- Sn4As3P (space group Pm-3m): PBE+D3(BJ) bulk modulus 72 GPa
- monoclinic NbOBrI (space group No. 5), sheet, 2 monolayers: PBE electron affinity 4.80 eV
- trigonal TiCoGe (space group No. 157): PBEsol volume 13.3 Å³ per atom
- Si3CGe2 (space group Cm), P substituting for C (site 1 of 2), 1 in 6: PBEsol density of states within about 0.4 eV of the Fermi level 0.145 states/eV per atom
- calcite-type GaBO3 (space group R-3c): HSE06@PBE calculated widest gap near the Fermi level 5.593 eV, calculated gap between filled and empty levels 5.593 eV
- SnGeSb2 (space group R3m), (11-20) surface, 9.7 Å film: PBEsol work function 4.52 eV
- monoclinic InGa₂AlS₆ (space group No. 8), sheet, 1L: PBE+D3(BJ) cleavage energy 0.51 J/m²
- trigonal MoSeTe (space group No. 164), sheet, 1L: HSE06@PBE (remark: doubtful) electron affinity 3.05 eV
- monoclinic zirconium dioxide (001) (space group No. 14), 5.2 Å thick layer: PBEsol mean distance to the nearest neighbour 1.986 Å, distance between the film's outermost nuclei 4.470 Å, shortest distance between two atoms 1.972 Å
- orthorhombic Ti₂SnGeO₈ (space group No. 71): rigid-ion Morse (force field) shear modulus (Hill average) 130.8 GPa, Young's modulus (Hill average) 330.4 GPa, highest zone-centre vibration of the computed cell 925.9 cm⁻¹, Poisson's ratio (Hill average) 0.263, longitudinal speed of sound in a polycrystal 8.655 km/s, transverse speed of sound in a polycrystal 4.908 km/s
- Au₃Cu, (111) film, thickness: approx. 9 Å: PBE (remark: doubtful) density of states within about 0.2 eV of the Fermi level 0.222 states/eV per atom
- TaWSi4 (space group C2/m), neutral Si vacancy (next to 5 Si, 3 Ta and 2 W), 36-atom cell: r²SCAN mean outward shift of the defect site's first shell of neighbours 0.016 Å, largest shift of a host atom 0.085 Å
- monoclinic AgP₂VSe₆ (space group No. 5), sheet, 1L: rev-vdW-DF2 (remark: doubtful: the cell's symmetry or starting geometry may have kept it from a lower structure) work function 5.21 eV
- β-gallium(II) sulfide (space group No. 194), sheet, 1L: r²SCAN+D3(BJ) ionization energy 6.60 eV; vs experiment: GaS (P63/mmc): ionisation energy 6.5 eV (ultraviolet photoemission in ultrahigh vacuum)
- CaCl2 (space group R-3m), S substituting for Cl, 1 in 32: HSE03 calculated widest gap near the Fermi level 4.563 eV, calculated gap between filled and empty levels 1.447 eV, net spin moment of the cell 1 μB, largest spin moment on one atom 0.494 μB; vs experiment: undoped CaCl2 (Pnnm): band gap 10.5 eV (single crystal, XPS and quantum yield)
- tetragonal FeTe (space group P4/nmm), sheet, 1 layer: optB88-vdW (remark: doubtful) density of states within about 0.2 eV of the Fermi level 0.561 states/eV per atom, spin polarisation near the Fermi level -1.42 %
- tetragonal La₄BiSb (100) (space group No. 107), 9.4 Å thick layer: PET-MAD-S 1.6 (machine-learned potential) surface energy 0.84 J/m²
- orthorhombic Hf₂NbTi₂C₅ (space group No. 44): PBE volume 11.4 Å³ per atom
- orthorhombic NiCu₂ (space group No. 71): EAM (force field) volume 11.5 Å³ per atom
- corundum-type titanium sesquioxide (0001), 4.7 Å thick layer: PBE mean distance to the nearest neighbour 1.881 Å, distance between the film's outermost nuclei 2.762 Å, shortest distance between two atoms 1.844 Å
- monoclinic ordered GeS₀.₅Te₀.₅ (010) (space group No. 8), 8.1 Å thick layer: optB88-vdW ionization energy 5.18 eV
- trigonal CdHgCa₂S₄ (space group No. 156), phosphorus atom occupying a sulfur lattice site (next to 1 Ca and 3 Cd), substitution level 1/16: PBE lattice constant a 4.377 Å, lattice constant c 13.96 Å, mean distance from the doped site to its 4 nearest neighbours 2.679 Å, change in volume per atom 0.324 %
- trigonal ordered MoS₀.₇₅Se₁.₂₅ (space group No. 156), neutral sulfur self-interstitial, pure-element reservoirs, 36-atom supercell: r²SCAN (remark: doubtful: it includes the strain energy of another functional's geometry) formation energy 1.78 eV
- hexagonal Cu₂CdSn (112̄0) (space group No. 187), 6.3 Å thick layer: PBE density of states within about 0.2 eV of the Fermi level 0.522 states/eV per atom
- InAl2P3 (space group Pmm2): r²SCAN lattice constant a 3.964 Å, lattice constant b 11.91 Å, lattice constant c 5.608 Å
- tetragonal Na₃In (100) (space group No. 139), 4.8 Å thick layer: MACE-MPA-0 (machine-learned potential) surface energy 0.21 J/m²
- monoclinic In₂Sc₂GaAlN₆ (space group No. 8): SevenNet-l3i5 (machine-learned potential) formation energy -0.82 eV per atom
- zinc diphosphide (ZnP₂), (001) film, approximately 14 Å thick, with Sb on the outermost P sites: PBEsol mean distance to the nearest neighbour 2.256 Å, height between the outermost atoms 12.74 Å, distance from a replaced site to the nearest atom of the rest of the film 2.482 Å
- perovskite YTiO₃: LDA density of states within about 0.4 eV of the Fermi level 0.526 states/eV per atom
- orthorhombic Mn₂FeGe (100) (space group No. 40), 8.2 Å thick layer: PBEsol mean distance to the nearest neighbour 2.423 Å, distance between the film's outermost nuclei 6.538 Å, shortest distance between two atoms 2.353 Å
- monoclinic Hf₃Zr₃N₄O₆ (space group No. 8), carbon atom occupying a nitrogen lattice site (site 4 of 4), 12.5% C substitution: r²SCAN net spin moment of the cell 1 μB, largest spin moment on one atom 0.317 μB
- ordered InP₀.₅Sb₀.₅, (11-20) film, thickness ≈ 9 Å, indexed as {110} in the underlying cubic cell, As substituted for the outermost Sb: revPBE+D3(BJ) ionization energy 4.90 eV